DFT results

LiY3Zn4 in Im-3m by DFT (r2SCAN) -> calculated VBM–CBM gap 0.00 eV
BaCuTeF in P4/nmm by hybrid DFT (HSE06) -> calculated E_g (direct) 1.94 eV, calculated E_g^SOC 1.72 eV; vs observed: band gap 2.3 eV (P4/nmm, 298 K, bulk), band gap 2.3 eV